DFT results

Formula	Symmetry	System	expt.	Method	Remark	Result
Zn3HgCdS5	R3m	-	-	PBE	-	CBM effective mass 0.14 m₀
AlAgCo(1 0 0) surface	I4mm	t_film = 7.3 Å	-	PBE	-	work function 4.03 eV
Al3GaSb4	Pm	-	-	PBEsol	-	mean atomic volume 29.1 Å^3/atom
CuPt-ordered InGaAs2	R3m	(11-20) surface, 4.2 Å film	bulk Ga0.5In0.5As (alloy, F-43m): band gap = 0.81 eV	LDA	-	theoretical lowest direct band-gap energy E_dir 1.746 eV
Bi3SbS3Te3	-	V_S× (next to 4 Bi and 2 Sb) in a sheet, supercell of 20 atoms	-	PBE	doubtful	IP 5.00 eV
MoW(0 1 0) surface	Cmmm	t_film = 6.7 Å	-	LDA	doubtful: it includes the strain energy of another functional's geometry	surface energy per unit area 3.52 J/m^2
Ca4Hf3ZrS12	Pm	-	-	MACE-MPA-0 (machine-learned potential)	-	speed of sound (shear waves, polycrystal) 2.430 km/s; Debye temperature from elastic constants 289.0 K
SnPb(1 0 0) surface	Pmma	t_film = 11.8 Å	-	PBE+SOC	-	work function 4.10 eV
WSeTe	P63mc	two-dimensional (2D) nanosheet, 2-layer stack	-	rev-vdW-DF2	-	harmonic average of the effective mass of holes over crystal directions 0.578 m₀
NbSSe	-	two-dimensional (2D) nanosheet	-	HSEsol	doubtful: this k-mesh is coarse for a metal	work function 6.01 eV
Ni3Pd(1 1 0) surface	Pmmm	t_film = 6.2 Å	-	PBEsol	-	magnetic moment 0.64 Bohr magnetons per atom
Sn2MgBr6(10-10) surface	P-31m	t_film = 18.5 Å	-	PBEsol	-	CBM depth below vacuum 4.01 eV
Ga2SbAs	Pmm2	-	-	PBE	-	a-axis length 4.240 angstrom; lattice parameter b 12.77 angstrom; lattice constant c 5.963 angstrom
BiSb3Te6	P1	Sb_Te× (site 4 of 6), 30-atom supercell, referenced to the pure elements	-	MACE-MPA-0+D3(BJ) (machine-learned potential)	-	defect formation enthalpy ΔHf 0.51 eV
GaInAsSb	Pmn21	-	-	PET-MAD-S 1.6 (machine-learned potential)	-	formation energy per atom -0.28 eV per atom
AlPbS2F	P4/mmm	V_Pb×, supercell of 30 atoms	-	LDA	-	theoretical largest spacing between adjacent energy levels near the Fermi level 0.761 eV; theoretical HOMO-LUMO gap 0.000 eV
LaNbO4	I41/a	(001) surface, 5.7 Å film	LaNbO4 (C2/c): optical gap = 4.35 eV (from a fit that allows for excitons, at an unstated temperature, by diffuse reflectance, on a powder)	HSE06@PBE	-	theoretical energy band gap 6.25 eV
Sn3HfS8	Cm	V_S× (site 1 of 8), supercell of 24 atoms	-	HSE06	-	theoretical largest spacing between adjacent energy levels near the Fermi level 0.325 eV; theoretical HOMO-LUMO gap 0.063 eV; net magnetic moment of the simulation cell (spin only) 0.001 Bohr magnetons; largest single-site spin moment (m_max) 0.001 Bohr magnetons
SnZr2GeSi2N8	Pm	-	-	MS2	doubtful: it includes the strain energy of another functional's geometry	mixing energy relative to Sn3GeSi2N8 and Zr3GeSi2N8 in the Pm structure -7.694 meV/atom
InGaN2	P3m1	(11-20) surface, 5.0 Å film	-	PBE+D3(BJ)	-	CBM depth below vacuum 4.63 eV
Ti2WMoSi4	Pmm2	-	-	PBEsol	-	a-axis length 3.043 angstrom; lattice parameter b 8.014 angstrom; lattice constant c 4.699 angstrom
antifluorite Ir2P(1 1 1) surface	-	t_film = 12.9 Å	-	PBE	-	surface energy per unit area 1.86 J/m^2
Co3PtPd2O6	-	(100) surface slab, film thickness ~13 Å, plane indexed on the ordered lattice	-	PBE+U	-	work function 5.37 eV
MoAlB MAB phase	Cmcm	neutral Mo vacancy, 30-atom cell, from the pure elements	-	PET-OMAD-S (machine-learned potential)	-	defect formation enthalpy ΔHf 2.50 eV
Fe3Ta	Fm-3m	-	-	PET-OMat-S (machine-learned potential)	-	speed of sound (shear waves, polycrystal) 2.494 km/s; Debye temperature from elastic constants 354.7 K
alpha-Si3N4	P31c	S_N (site 4 of 4), 1 out of 16	-	PBE+D3(BJ)	doubtful: the moment doesn't fit the electron count, so bands are partly filled on this k-mesh	net magnetic moment of the simulation cell (spin only) 0.859 Bohr magnetons; largest single-site spin moment (m_max) 0.064 Bohr magnetons
Ti2NbVO8	P1	Pb substituting for Ti (site 2 of 2), 1 in 6	-	HSE06	doubtful	theoretical largest spacing between adjacent energy levels near the Fermi level 1.446 eV
ZnMgO2(0 0 1) surface	I41/amd	t_film = 10.6 Å	-	SevenNet-l3i5 (machine-learned potential)	-	surface energy per unit area 0.68 J/m^2
α-Ti(0001) surface	P63/mmc	t_film = 13.9 Å	work function = 4.45 eV (hcp, (0001) face)	PBEsol	-	work function 4.46 eV
TiSiO4	C2	Ga substituting for Si, 1 in 6	-	r2SCAN	doubtful	net magnetic moment of the simulation cell (spin only) 0.999 Bohr magnetons
Sb4Se3Te3	Cm	two-dimensional (2D) nanosheet, 2-layer stack	-	r2SCAN+D3(BJ)	-	cleaving energy 0.31 J/m^2
Ba2SrZrTi2O9	P-3m1	-	-	PBEsol	-	theoretical density 5.917 g/cm^3; mean nearest-neighbour distance 2.143 angstrom; a-axis length 5.678 angstrom; lattice constant c 6.967 angstrom; average bond length from Ba to its 12 closest atoms 2.851 angstrom; average bond length from Sr to its 12 closest atoms 2.822 angstrom